Simulation summary

[PBE0@PBE] triclinic ordered MgH2Mo0.5W0.5O5 (space group P1, triclinic): calculated band gap = 6.7 eV
[rev-vdW-DF2] trigonal AsFPt (space group P3m1, trigonal), 2D form, 5 ML: calculated band gap = 0.0 eV
[PBE0@PBE] LiAlO2 (space group P41212), (001) surface, 4.7 Å film: calculated band gap = 5.9 eV
[HSE06@PBE] brucite (H2MgO2): calculated band gap = 6.4 eV
[PBE0@PBE] monoclinic ordered Hf0.5Zr0.5S2 (space group C2/m, monoclinic): calculated band gap = 2.3 eV
[PBE+D3(BJ)] orthorhombic NbSe4W (space group Pmmn, orthorhombic), 2D form, thickness 1 layer: calculated band gap = 0.0 eV
[DFT-PBE] rhombohedral Ca2ClF3 (space group R3m, rhombohedral), (11-20) surface plane, film thickness 5.9 Å: calculated band gap = 5.0 eV
[rev-vdW-DF2] monoclinic ordered GeS0.5Se0.5 (space group P21/m, monoclinic), 2D form, thickness 1 layer: calculated band gap = 1.3 eV [lab value: bulk GeS0.5Se0.5 (alloy, Pnma): band gap 1.28 eV (optical absorption)]
[DFT-HSE06] CuPt-ordered Ga0.5Al0.5As, (11-20) surface plane, film thickness 10.0 Å: calculated band gap = 1.4 eV
[HSE06@PBE] monoclinic Ga2InN3 (space group Cm, monoclinic), (010) surface plane, film thickness 5.0 Å: calculated band gap = 1.5 eV
[DFT-PBEsol] hexagonal ordered Sr0.5Ca0.5O (space group P-6m2, hexagonal): calculated band gap = 3.0 eV
[WC] rock-salt KCl (space group Fm-3m), (001) surface, 15.6 Å film: calculated band gap = 5.2 eV [lab value: bulk KCl (rock salt, Fm-3m): band gap 8.7 eV (mostly low-temperature values)]
[r2SCAN+rVV10] rhombohedral BiSbSeTe2 (space group R3m, rhombohedral), 2D form, thickness 1 layer: calculated band gap = 1.2 eV
[optB88-vdW] tetragonal Ge2PbSi (space group P-4m2, tetragonal): calculated band gap = 0.0 eV
[HSEsol] monoclinic HfO2, (001) surface plane, film thickness 5.2 Å (remark: doubtful: the cells may differ in a second way, such as a distortion that only some of them made, so their differences needn't come from the stated change): calculated band gap = 5.8 eV [lab value: bulk HfO2 (monoclinic, P21/c): band gap 6.0 eV (approximate)]
[DFT-HSE06] MgO3Ti, thin film exposing the (0001) face, about 9 Å thick, with tin in place of the outermost titanium: calculated band gap = 3.6 eV